First-principles data

Crystal  Space group  Case  Theory  Remark  Highest Γ-point phonon frequency [cm^-1]  experiment
Ag₂MnSnSe₄  I-42m, tetragonal  -  DFT (r2SCAN)  without LO-TO splitting  223  -
Cs3AuC4N4  R3c  -  DFT-PBEsol  without LO-TO splitting  2090  -
CuSiP₂  I-42d, tetragonal  -  PET-MAD-S 1.6 (machine-learned potential)  without LO-TO splitting  446  -
Na₂CsNbO₄  I-42m, tetragonal  (001)-plane biaxial strain: -3%  vdW-DF3-opt2  without LO-TO splitting  800  -
LaPdMnGe₂  I-4m2, tetragonal  -  hybrid DFT (HSE06)  without LO-TO splitting  230  -
ordered Cd₀.₆Hg₀.₄Se  I-4m2, tetragonal  -  MACE-MPA-0+D3(BJ) (machine-learned potential)  without LO-TO splitting  187  -
Pt₃Ni₂In  P4/mmm, tetragonal  lattice fixed to that of Pt₃Ni₂Au  DFT-PBEsol  without LO-TO splitting  246  -
Ca2OTe  P4/nmm  -  DFT (r2SCAN)  without LO-TO splitting  422  -
Cd₃Zn₃S₂Te₄  Cm, monoclinic  (001)-plane biaxial strain: +1%  hybrid DFT (HSE06)  without LO-TO splitting  270  -
Sc2GeS4  R-3m  -  HSE06+D3(BJ)  without LO-TO splitting  400  -
Ba3ZrSn2O9  P-3m1  -  PET-MAD-S 1.6 (machine-learned potential)  without LO-TO splitting  777  -
B19 TiPt  -  -  DFT (r2SCAN)  without LO-TO splitting  257  -
LaScNi2Sn2  P-3m1  -  MACE-MPA-0 (machine-learned potential)  without LO-TO splitting  217  -
Rb3BAs2  C2/c  at 1.5 GPa  DFT (r2SCAN)  without LO-TO splitting  1016  -
cinnabar (HgS)  P3221  -0.8% biaxial strain in the (11-20) plane  PET-MAD-S 1.6+D3(BJ) (machine-learned potential)  without LO-TO splitting  337  unstrained HgS (P3121): highest zone-centre phonon 342 cm⁻¹ (Raman and infrared spectroscopy)
W₃Si₄  I4/mmm, tetragonal  [110]–[001] shear strain: +2.25%  DFT-PBEsol  without LO-TO splitting  440  -
PN2Cl5  P1  -  rVV10  without LO-TO splitting  2312  -
Mg₂CdZnSe₄  Amm2, orthorhombic  -  DFT-PBEsol  without LO-TO splitting  297  -
AuGaTe₂  P1, triclinic  under biaxial strain of +1% in the (001) plane, other dimensions fixed  PET-OMat-S+D3(BJ) (machine-learned potential)  without LO-TO splitting  233  -
BeCd₃Se₂Te₂  Pmm2, orthorhombic  lattice fixed to that of BeHg₃Se₂Te₂  DFT-PBEsol  without LO-TO splitting  432  -
Sc2SbAsO6  R3m  -1.6% biaxial strain in the (10-10) plane  hybrid DFT (HSE06)  without LO-TO splitting  781  -
CoPt3  Pm-3m  -1.5% biaxial strain in the (001) plane  hybrid DFT (HSE06)  without LO-TO splitting  214  -
BaIrGe  P4/nmm, tetragonal  (001)-plane biaxial strain: +1.5%  DFT-PBEsol  without LO-TO splitting  228  -
InGa3P2Sb2  Pm  -3% uniaxial strain along [100]  hybrid DFT (HSE06)  without LO-TO splitting  353  -